monoclinic ordered W0.4Mo0.6 (C2/m), +1% uniaxial strain along [001] / GGA-PBE / volume 16.0 Å³ per atom
trigonal InScYN3 (P3m1) / PET-OMAD-S+D3(BJ) (machine-learned potential) / volume 12.3 Å³ per atom
h-WO3 (P6/mmm) / MACE-MPA-0 (machine-learned potential) / volume 15.7 Å³ per atom [measured: volume 14.99 Å³/atom (diffraction)]
orthorhombic BN (Fmm2), at 2 GPa / LDA / volume 8.3 Å³ per atom [measured: BN (F-43m) at ambient pressure: volume 5.91 Å³/atom (diffraction)]
hexagonal ZnCu4Mn (P6_3mc) / GGA-PBE / volume 13.2 Å³ per atom
orthorhombic In2B2P3Sb (Amm2) / GGA-PBEsol / volume 19.1 Å³ per atom
IrCoNi2Al4 (Pmmm) / PET-OMat-S (machine-learned potential) / volume 12.4 Å³ per atom
orthorhombic SnNiCu2 (Amm2), +1.2% uniaxial strain along [010] / GGA-PBEsol / volume 13.3 Å³ per atom [measured: unstrained SnNiCu2 (Fm-3m): volume 13.26 Å³/atom (diffraction)]